DFT results

| compound | space group | case | expt. | functional | remark | result |
|---|---|---|---|---|---|---|
| IrO5W | Amm2 | - | - | DFT (PBEsol) | - | density of states within about 0.2 eV of the Fermi level 0.237 states/eV per atom |
| BiCoS3 | P4mm | +2% [001] uniaxial strain | - | DFT (PBEsol) | - | density of states within about 0.2 eV of the Fermi level 0.754 states/eV per atom; uniaxial stress, positive in tension 0.703 GPa |
| LiCaAlP2 | Pmmm | -2.25% biaxial strain in the (001) plane, other dimensions held | - | DFT (LDA) | - | density of states within about 0.2 eV of the Fermi level 0.450 states/eV per atom; mean in-plane stress, positive in tension -2.787 GPa |
| ZrTi3Si3Ge | Pm | -0.8% biaxial strain in the (001) plane | - | DFT (PBEsol) | - | density of states within about 0.2 eV of the Fermi level 0.296 states/eV per atom; energy relative to the unstrained cell 1.801 meV/atom; mean in-plane stress, positive in tension -2.219 GPa |
| Hf3Nb3C4 | P3m1 | at 5 GPa | - | DFT (PBE) | - | density of states within about 0.2 eV of the Fermi level 0.491 states/eV per atom |
| ordered RuGe0.5Si0.5 | Fm-3m | - | - | DFT (PBE) | - | density of states within about 0.2 eV of the Fermi level 0.186 states/eV per atom; mean Fermi velocity 8.404 10⁵ m/s; shear modulus (Hill average) 88.57 GPa; Young's modulus (Hill average) 235.7 GPa; elastic constant C11 442.9 GPa; elastic constant C12 126.8 GPa |
| Ca2SnSb | Amm2 | - | - | DFT (PBEsol) | - | density of states within about 0.2 eV of the Fermi level 0.563 states/eV per atom; mean Fermi velocity 4.812 10⁵ m/s |
| breithauptite (NiSb) | P63/mmc | -0.75% biaxial strain in the (0001) plane | - | DFT (PBE) | - | density of states within about 0.2 eV of the Fermi level 0.538 states/eV per atom; mean Fermi velocity 6.507 10⁵ m/s; energy relative to the unstrained cell 1.050 meV/atom; mean in-plane stress, positive in tension -1.514 GPa |
| BiFeO3 | R3m | P = 12 GPa | BiFeO3 (R3c): ordered moment 3.9 μB (for Fe, give or take 0.2, including the spin that spreads onto neighbouring oxygen, at 5 K, by inelastic neutron scattering, on a single crystal) | DFT (PBEsol) | - | density of states within about 0.2 eV of the Fermi level 0.550 states/eV per atom; spin polarisation near the Fermi level -68.97 %; largest spin moment on one atom 2.330 μB |
| SeTeZr | P-6m2 | lattice fixed to that of MoSeTe | - | DFT (LDA) | - | density of states within about 0.2 eV of the Fermi level 0.784 states/eV per atom |
| CoAuSi2As2 | R3m | - | - | DFT (PBEsol) | - | density of states within about 0.2 eV of the Fermi level 0.587 states/eV per atom |
| AgNaSc2Se2Te2 | P4/mmm | - | - | DFT (PBEsol) | - | density of states within about 0.2 eV of the Fermi level 0.263 states/eV per atom |
| SnSi4CGe4 | R3m | at 4 GPa | - | DFT (r2SCAN) | - | density of states within about 0.2 eV of the Fermi level 0.116 states/eV per atom |
| CoNiAl2 | P4/mmm | at 6 GPa | - | DFT (PBEsol) | - | density of states within about 0.2 eV of the Fermi level 0.532 states/eV per atom; mean Fermi velocity 3.940 10⁵ m/s |
| IrPd3Si4 | Pm | - | - | DFT (LDA) | - | density of states within about 0.2 eV of the Fermi level 0.239 states/eV per atom |
| SnGe7 | R3m | +3% biaxial strain in the (0001) plane, other dimensions held | - | GFN1-xTB (tight binding) | - | density of states within about 0.2 eV of the Fermi level 0.049 states/eV per atom; energy relative to the unstrained cell 19.30 meV/atom; mean in-plane stress, positive in tension 3.755 GPa |
| NbCr2Si6 | C222 | -2% biaxial strain in the (001) plane | - | DFT (PBE) | - | density of states within about 0.2 eV of the Fermi level 0.472 states/eV per atom; energy relative to the unstrained cell 13.91 meV/atom; mean in-plane stress, positive in tension -8.646 GPa |
| Ga2Pt2Y | I4/mmm | - | - | AM05 | - | density of states within about 0.2 eV of the Fermi level 0.507 states/eV per atom |
| Ag3Cu2In2Ni | Amm2 | - | - | DFT (PBEsol) | - | density of states within about 0.2 eV of the Fermi level 0.366 states/eV per atom |
| Hf2RuNiSi2 | R-3m | at 3 GPa | - | DFT (PBEsol) | doubtful | density of states within about 0.2 eV of the Fermi level 0.275 states/eV per atom |
| CN4Ti3V2 | R3m | applied [0001]–[1-100] shear of +5.4% | - | DFT (PBEsol) | - | density of states within about 0.2 eV of the Fermi level 0.482 states/eV per atom; energy relative to the unstrained cell 19.46 meV/atom; shear stress 12.87 GPa |
| white tin (Sn) | - | - | - | DFT (PBEsol) | - | density of states within about 0.2 eV of the Fermi level 0.502 states/eV per atom; mean Fermi velocity 12.39 10⁵ m/s |
| ordered Mn3Si0.5Sn0.5C | P4/mmm | - | - | DFT (PBEsol) | - | density of states within about 0.2 eV of the Fermi level 0.694 states/eV per atom; spin polarisation near the Fermi level -37.11 %; largest spin moment on one atom 0.995 μB |
| Sb | Pm-3m | at 0.5 GPa | - | DFT (LDA) | - | density of states within about 0.2 eV of the Fermi level 0.468 states/eV per atom; mean Fermi velocity 16.34 10⁵ m/s |